According to rev-vdW-DF2, wurtzite SiC has a calculated band-gap energy of 2.38 eV. In the lab, it shows a band gap of 3.2 eV (2H).

At the PBE+D3(BJ) level, a sheet of BiSbS3 (space group Cm) (1 layer) shows a calculated band-gap energy of 1.18 eV.

According to HSE06, ordered NbS1.25Te0.75 (space group Cm) has a calculated band-gap energy of 0.00 eV.

According to HSE06@PBE, a (100)-oriented surface of monoclinic GaAlO3 (space group C2/m) (17.3 Å film) has a calculated band-gap energy of 5.20 eV. When GaAlO3 (alloy, R-3c) is measured, the band gap is 6.45 eV (film, XPS energy-loss onset).

At the MS2 level, α-cristobalite SiO2 shows a calculated band-gap energy of 5.97 eV. Experiment gives SiO2 (amorphous, fused silica) a band gap of 9.0 eV (298 K).

According to HSE06, YAgF4 (space group R-3m) has a calculated band-gap energy of 4.41 eV.

At the PBE level, the (010) surface of GeSi2N4 (space group P21/m) (7.4 Å film) shows a calculated band-gap energy of 1.01 eV.

At the HSEsol level, YInGa2Al2N6 (space group Cm) shows a calculated band-gap energy of 2.72 eV.

According to PBE, a (11-20)-oriented surface of ZnSiN2 (space group R3m) (7.7 Å film) has a calculated band-gap energy of 1.22 eV.

At the WC level, a (0001) film of Mn3Ir (about 8 Å thick, with Al for the outermost Mn) shows a calculated band-gap energy of 0.00 eV.

At the PW91 level, a (11-20)-oriented surface of ordered Mg0.5Zn0.5Se (space group P3m1) (8.3 Å film) shows a calculated band-gap energy of 2.35 eV.

According to PBEsol, a (10-10)-oriented surface of Re-Ru compound ReRu (space group R-3m) (5.5 Å film) has a calculated band-gap energy of 0.00 eV.

At the HSE06@PBE level, KH2OBr3 (space group Pc) shows a calculated band-gap energy of 3.49 eV.

According to RPBE, BAlN2 (space group Pmn21) has a calculated band-gap energy of 4.20 eV.

According to PBE+D3(BJ), a sheet of PAsO4 (space group Pnma) (3 layers) has a calculated band-gap energy of 4.06 eV.

According to PW91, a (001)-oriented surface of rock-salt NaF (9.4 Å film) has a calculated band-gap energy of 5.64 eV. When bulk NaF (Fm-3m) is measured, the band gap is 11.5 eV.